{"formula": "intermetallic TiTaCu", "sg": "P4/nmm", "xc": "hybrid DFT (HSE06)", "remark": "without LO-TO splitting", "highest phonon wavenumber at q = 0 (without LO–TO splitting) [cm^-1]": 256}
{"formula": "SnSi₅C₆", "sg": "P3m1", "case": "(0001)-plane biaxial strain: -1.6%", "xc": "PET-OMat-S+D3(BJ) (machine-learned potential)", "E_strain [meV atom⁻¹]": 9.269, "average of the two in-plane principal stresses (tension taken as positive) [GPa]": -8.490}
{"formula": "Ti3Fe2Ga", "sg": "P4/mmm", "xc": "MS-B86bl", "cell volume per atom [Å³ per atom]": 14}
{"formula": "intermetallic KSr₂Ca₃", "sg": "P4/mmm", "xc": "MS-PBEl", "remark": "doubtful: it includes the strain energy of another functional's geometry", "formation energy per atom [eV atom⁻¹]": 0.1}
{"formula": "cadmium gold silicide Cd₂Au₃Si", "sg": "R3̄m", "xc": "MN12-L", "density of electronic states g(E) within roughly 0.2 eV on either side of the Fermi level [states/eV per atom]": 0.383}
{"formula": "SbTe₃", "sg": "P4/mmm", "xc": "DFT-LDA", "cell volume per atom [Å³ per atom]": 30}
{"formula": "intermetallic BaAuSn", "sg": "Imm2", "xc": "DFT (PBEsol)", "frequency of the lowest Γ-point optical mode (negative values denote imaginary frequencies) [cm^-1]": 43.97, "electron-phonon coupling parameter": 0.306, "mean free path of electrons at room temperature [nm]": 10.43}
{"formula": "intermetallic VW", "sg": "P4/nmm", "xc": "DFT (PBEsol)", "electron-phonon resistivity at 300 K [μΩ-cm]": 7}
{"formula": "beta-ErH₂", "xc": "DFT (r2SCAN)", "density of electronic states g(E) within roughly 0.2 eV on either side of the Fermi level [states/eV per atom]": 2.225, "average Fermi velocity [10⁵ m/s]": 0.553, "spin polarization P close to the Fermi level [%]": -89.79, "maximum spin magnetic moment on a single atom [Bohr magnetons]": 2.675, "measured": "ordered moment 2.75 μB (powder, for Er, 166Er Mössbauer hyperfine field)"}
{"formula": "ordered Cd₀.₅Hg₀.₅Te₀.₅Se₀.₅", "sg": "Cm", "xc": "DFT (r2SCAN)", "remark": "without LO-TO splitting", "highest phonon wavenumber at q = 0 (without LO–TO splitting) [cm^-1]": 175}
{"formula": "intermetallic YNiAuZn", "sg": "R3m", "case": "(0001)-plane biaxial strain: +1.5%", "xc": "DFT (r2SCAN)", "frequency of the lowest Γ-point optical mode (negative values denote imaginary frequencies) [cm^-1]": 87.60}
{"formula": "intermetallic PtAu₅", "sg": "Cmmm", "xc": "SevenNet-l3i5 (machine-learned potential)", "remark": "without LO-TO splitting", "highest phonon wavenumber at q = 0 (without LO–TO splitting) [cm^-1]": 123}
{"formula": "Rb2SiGeH6", "sg": "Pm", "xc": "DFT-LDA", "cell volume per atom [Å³ per atom]": 16}
{"formula": "intermetallic Zr₄Zn₃In", "sg": "P4/mmm", "xc": "BEEF-vdW", "density of electronic states g(E) within roughly 0.2 eV on either side of the Fermi level [states/eV per atom]": 0.778}
{"formula": "niobium ruthenium silicide NbRu₃Si₄", "sg": "R3", "xc": "DFT-LDA", "remark": "doubtful: it includes the strain energy of another functional's geometry", "formation energy per atom [eV atom⁻¹]": -0.6}
{"formula": "lead cadmium sulfide Pb₂CdS₃", "sg": "P3̄m1", "xc": "GLLB-SC", "directionally averaged hole effective mass (harmonic mean) [m_e]": 0.503}
{"formula": "silver gold sulfide Ag₃AuS₂", "sg": "R32", "xc": "PET-OMat-S (machine-learned potential)", "formation energy per atom [eV atom⁻¹]": -0.1}
{"formula": "ordered CuGaS₀.₅Te₁.₅", "sg": "C2", "case": "under biaxial strain of +2% in the (001) plane, other dimensions fixed", "xc": "hybrid DFT (HSE06)", "calculated Eg (direct) [eV]": 1.247, "E_strain [meV atom⁻¹]": 8.006, "average of the two in-plane principal stresses (tension taken as positive) [GPa]": 2.416}
{"formula": "PbO", "sg": "P63/mmc", "xc": "vdW-DF3-opt2", "cell volume per atom [Å³ per atom]": 18, "measured": "PbO (P4/nmm): volume 19.68 Å³/atom (77 K, diffraction)"}
{"formula": "L12 FePd₃", "xc": "hybrid DFT (HSE06)", "net magnetic moment μ [Bohr magnetons per atom]": 1.1, "measured": "saturation moment per atom 1 μB (Cu3Au type, approximate value)"}
{"formula": "SrAl2C2", "sg": "P-3m1", "xc": "DD-r2SCANH", "calculated Eg (direct) [eV]": 2.281}
{"formula": "Sn3Si4Ge2C3", "sg": "Cm", "xc": "DFT (PBEsol)", "Hill shear modulus [GPa]": 63.52, "E_VRH [GPa]": 157.1, "highest Gamma-point phonon wavenumber of the calculated cell [cm^-1]": 704.3, "mixing energy relative to SnGe₂C and SnSi₂C in the R3m structure [meV atom⁻¹]": 37.12, "Poisson's ratio (Voigt–Reuss–Hill average)": 0.236, "hardness (Vickers, empirical estimate) [GPa]": 9.591}
{"formula": "ordered Ba₀.₅Ca₀.₅AgTeF", "sg": "P4mm", "case": "using the BaSrAg₂Te₂F₂ cell parameters", "xc": "DFT (r2SCAN)", "remark": "without LO-TO splitting", "highest phonon wavenumber at q = 0 (without LO–TO splitting) [cm^-1]": 247}
{"formula": "cubic BaF2", "sg": "Fm-3m", "case": "+1.6% biaxial strain in the (110) plane", "xc": "hybrid DFT (HSE06)", "calculated electronic band gap [eV]": 8.7, "measured": "unstrained BaF2 (cubic fluorite, Fm-3m): band gap 11.0 eV"}